First-principles data

Compound, Space group, Case, Method, Remark, Result, observed
orthorhombic W₂MoGe₂Si₄, "Fmm2, #42", "neutral Ge vacancy (VGe), calculated in a cell of 27 atoms", PBEsol, -, N(E) within ~0.4 eV of EF 0.371 states/eV per atom, -
LiAg, -, "thin (110)-oriented layer, ~11 Å thick", PBE, -, a 3.174 Å; b-axis lattice constant 4.489 Å; average distance from each atom to its closest neighbor 2.708 Å; height difference Δz between the highest and lowest atoms 9.272 Å, -
scheelite-type calcium selenate, -, "substitutional N impurity at the O site (NO), 1 out of 16", SevenNet-0+D3(BJ) (machine-learned potential), -, substitution energy 4.37 eV, -
trigonal ordered Cd₀.₅Zn₀.₅S, "P3m1, #156", -, PBEsol+D3(BJ), -, volume per atom 21.7 Å^3/atom, -
TaTiB4, P6/mmm, "neutral Ti vacancy, 24-atom cell", PBE, -, N(E) within ~0.4 eV of EF 0.158 states/eV per atom, -
boron phosphide, -, nanosheet, PBE, -, mean 2D Young's modulus 135.5 N/m, -
GaSb, -, "(10-10) film, about 8 Å thick", PBEsol, -, calculated Eg 0.47 eV, -
W3Mo2Ge4Si6, I4mm, "As substituting for Ge (site 1 of 4), 12.5% As", LDA, -, N(E) within ~0.4 eV of EF 0.229 states/eV per atom, -
trigonal ZrSeTe, "P3m1, #156", "nanosheet, N = 3 layers", LDA, -, WF 5.18 eV, -
ZnCd3Se4, I-42m, "sheet, 5 layers", SevenNet-l3i5+D3(BJ) (machine-learned potential), -, cleaving energy 0.47 J/m2, -
tungsten telluride, -, "neutral W-on-Te antisite (WTe) in a sheet, calculated in a cell of 36 atoms", HSE06, -, calculated largest gap near EF 0.640 eV; calculated electronic gap between occupied and empty levels 0.379 eV; net spin magnetic moment per cell 2 Bohr magnetons; highest spin magnetic moment among all atomic sites 1.080 Bohr magnetons, -
hexagonal EuAgAs, "P6₃/mmc, #194", -, SCAN, doubtful, N(E) within ~0.4 eV of EF 0.748 states/eV per atom; spin polarisation in the vicinity of the Fermi level 95.01 %, -
HfTiGe2, P21/m, "(010) surface, 5.7 Å film", PET-OMAD-S (machine-learned potential), -, surface energy per unit area 1.65 J/m2, -
tetragonal MnFeCo, "I4mm, #107", "(1 0 0) surface plane, film 5.6 angstroms in thickness", PBEsol, -, WF 4.08 eV, -
rhombohedral germanium monoselenide, -, "(112̄0) surface plane, film 11.7 angstroms in thickness", PBE, -, ionisation energy 4.69 eV, "GeSe (orthorhombic (GeS-type, Pnma)): ionisation energy 5.47 eV (photoemission)"
orthorhombic tantalum(V) oxide, "Cmmm, #65", "(0 1 0) surface plane, film 19.5 angstroms in thickness", HSE06@PBE, -, calculated direct band gap 3.855 eV, "bulk Ta2O5 (Amm2): band gap 4.0 eV (powder, diffuse reflectance)"
tetragonal Pt₃Al, "P4/mbm, #127", -, PBE, "doubtful: the average over energy may be far from the value at the Fermi level itself, and can even change the other way", N(E) within ~0.4 eV of EF 0.526 states/eV per atom, -
monoclinic Y₂Lu₂S₃O₃, "C2, #5", -, r²SCAN, -, O–neighbour distance averaged over the 4 closest atoms 2.467 Å; S–neighbour distance averaged over the 4 closest atoms 2.691 Å, -
Sn3Se2Te, Immm, "(100) surface, 8.7 Å film", r²SCAN, -, average distance from each atom to its closest neighbor 2.814 Å; film thickness measured between the outermost atomic centers 6.821 Å; smallest interatomic separation 2.768 Å, -
InGa2Al3N6, Pm, "As substituting for N (next to 1 Al, 1 Ga and 2 In), 1 in 12", r²SCAN, -, a 5.661 Å; b-axis lattice constant 3.241 Å; cell length c 8.027 Å; avg. dopant–NN distance (4 neighbors) 2.292 Å; change in cell volume per atom 6.606 %, -
CsCl-type LaHg, Pm-3m, -, PBE+D3(BJ), doubtful, N(E) within ~0.4 eV of EF 1.156 states/eV per atom, -
rhombohedral NaSc₃HgSb₃As, "R3m, #160", -, PBE, doubtful: the gap is so narrow that the bands may be inverted, average electron effective mass 0.13 mₑ, -
cubic manganese(II) telluride, "Fm3̄m, #225", "(1 1 0) surface plane, film 5.9 angstroms in thickness", PBEsol, not the ground state, total magnetic moment per atom 2.15 Bohr magnetons per atom, -
monoclinic TiVTe₄, "P2/m, #10", "nanosheet, 1-layer", PBE+D3(BJ), -, total magnetic moment per atom 0.22 Bohr magnetons per atom, -
Hg6SeTe5, P3m1, "neutral Hg vacancy (site 2 of 6), 36-atom cell", PBEsol, -, calculated electronic gap between occupied and empty levels 0.000 eV, -
fluorite-type lutetium dihydride, -, "neutral H vacancy (VH), calculated in a cell of 24 atoms", r²SCAN, -, average outward relaxation of the first-neighbor shell around the defect -0.001 Å; max. displacement of host atoms 0.023 Å, -
defect chalcopyrite zinc indium telluride, -, "substitutional Sn impurity at the In site (SnIn) (site 1 of 2), -1.6% (001) epitaxial strain, dopant fraction 1/10", PBE, -, a 6.149 Å; cell length c 12.85 Å; avg. dopant–NN distance (4 neighbors) 2.925 Å; change in cell volume per atom 0.343 %, -
OsSbSe, P21/c, -, PBEsol, -, ΔEf -0.22 eV atom⁻¹, -
alpha-titanium(III) chloride, -, "nanosheet, N = 2 layers", optB86b-vdW, -, calculated Eg 0.00 eV, -
monoclinic SnSi₂O₆, "C2/c, #15", -, HSE06@PBE, -, calculated Eg 4.83 eV, -
anatase-type zirconium oxide, -, "(0 0 1) surface plane, film 8.1 angstroms in thickness", HSE06@PBE, -, ionisation energy 7.15 eV, -
monoclinic TaWMoS₆, "Cm, #8", "nanosheet, 1-layer", r2SCAN+D3(BJ), -, average distance from each atom to its closest neighbor 2.411 Å; height difference Δz between the highest and lowest atoms 3.113 Å; a 3.240 Å; b-axis lattice constant 16.82 Å, -